AgC5O3NH4S (C2): theory against experiment

Volume. Experiment gives 10.91 Å³/atom (173 K, diffraction). Calculations give 10.44 Å³/atom with r2SCAN+rVV10.